Simulation summary

Calculations on cubic Pt3Ta [Pm-3m] with EAM (force field) yield a cell volume per atom of 15.8 Å3/atom. Experimentally, Pt3Ta (Pmmn) has a volume of 15.39 Å³/atom (diffraction).
Calculations on orthorhombic Ru2MoNb3 [Cmmm] with HSE yield a Debye temperature derived from elastic moduli of 448.4 K.
Calculations on LiLaSTe [P3m1] with LDA+SOC (remark: without LO-TO splitting) yield a highest-frequency Γ mode without LO–TO splitting of 383 cm-1.
Calculations on Zr3Ti3CuSe2 [P-62m] with PBEsol+DMFT yield a max. long-lived d moment (PM state) of 0.136 μ_B, a maximum instantaneous local moment of a d shell of 1.640 μ_B and a quasiparticle mass renormalization of 1.133.